First-principles data

LDA run on SiRu in R-3m finished: near-Fermi-level density of states (DOS, window half-width ≈ 0.2 eV) = 0.529 states/eV per atom, avg. Fermi velocity vF = 6.297 10⁵ m/s
GGA-PBE run on TiMoCN in P3m1 finished: heat of formation = -0.55 eV per atom
LDA run on Pb2TiRuO6 in P4/mmm finished: heat of formation = -1.95 eV per atom
WC run on chromium niobate in Cmmm finished: net magnetic moment μ = 0.50 μB/atom
r2SCANh run on Rb2SrPbBr6 in P2_1/c finished: theoretical direct band gap = 3.574 eV
GLLB-SC run on ordered Cd0.75Zn0.25Te in Cm, -1.5% (001) biaxial strain finished: harmonic average of the effective mass of holes over crystal directions = 0.254 mₑ
GGA-PBEsol run on AgBi2 in I4/mmm finished: crystallographic density Dx = 11.26 g cm⁻³, average nearest-neighbor distance ⟨dNN⟩ = 3.114 Å, a = 3.339 Å, lattice parameter c = 13.90 Å, average nearest-neighbor distance at the 12-coordinate Bi site = 3.396 Å
GGA-PBE run on tantalum nitride in F-43m, constrained to the HfN lattice finished: near-Fermi-level density of states (DOS, window half-width ≈ 0.2 eV) = 0.713 states/eV per atom, avg. Fermi velocity vF = 3.587 10⁵ m/s
GGA-PBE run on wurtzite zinc oxide finished: atomic volume = 12.4 Å³/atom [experiment: volume 11.90 Å³/atom (293 K, diffraction)]
GGA-PBEsol run on RuCuAl2 in Cmmm, -1.5% biaxial strain in the (100) plane, other dimensions held (remark: doubtful) finished: strain energy = 7.699 meV/atom
GGA-PBEsol run on silver sulfide in Cmcm finished: a = 4.665 Å, cell length b = 6.921 Å, lattice parameter c = 7.179 Å, crystallographic density Dx = 7.101 g cm⁻³, average nearest-neighbor distance ⟨dNN⟩ = 2.422 Å, minimum first-shell distance around S = 2.396 Å [experiment: Ag2S (beta): density 7.32 g/cm³ (298 K)]
revTPSS run on WMoCuAl5 in P4/mmm, -1.6% biaxial strain in the (001) plane (remark: doubtful) finished: near-Fermi-level density of states (DOS, window half-width ≈ 0.2 eV) = 0.122 states/eV per atom
rVV10 run on WMoSe2Te2 in P-6m2, +0.75% axial strain in the [1-100] direction finished: effective mass of electrons = 0.48 mₑ
GGA-PBE run on In7P6As in Imm2, -1% axial strain in the [001] direction finished: maximum first-shell P–neighbour separation r_max = 2.584 Å, mean ε_trans = 0.349 %
LDA run on YGaO3 in C2/m finished: effective mass of electrons = 0.39 mₑ
GGA-PBE run on Sn2Re2S7Se in P3m1 (remark: doubtful: it includes the strain energy of another functional's geometry) finished: heat of formation = -0.06 eV per atom